Calculated properties

crystal & space group & system & method & remark & average volume per atom [Å³ per atom] & experiment \\
\hline
Cu2 Pt3 & R-3m & external pressure of 8 GPa & HISS & - & 13.5 & - \\
La1 Si3 Zn4 & P4/mmm & - & PET-OMat-S (machine-learned potential) & - & 18.3 & - \\
CdI2-type SiS2 & - & external pressure of 4.5 GPa & r²SCAN+D4 & - & 16.6 & SiS2 (I-42d) at ambient pressure: volume = 21.34 Å³/atom (diffraction) \\
Ta1 Zn1 Zr1 & Cmme & - & DFT (r2SCAN) & doubtful & 18.3 & - \\
Au1 Ca2 Pd1 & P4/mmm & - & DFT (PBEsol) & - & 21.9 & - \\
Al2 Co2 Ni1 Pt1 & P4mm & - & DFT (PBEsol) & - & 11.8 & - \\
Ca1 Mg1 Si3 & Pmn2_1 & - & TM & - & 21.9 & - \\
Ge1 Ir1 & P2_13 & - & hybrid DFT (HSE06) & - & 14.3 & Ge1 Ir1 (Pnma): volume = 15.37 Å³/atom (diffraction) \\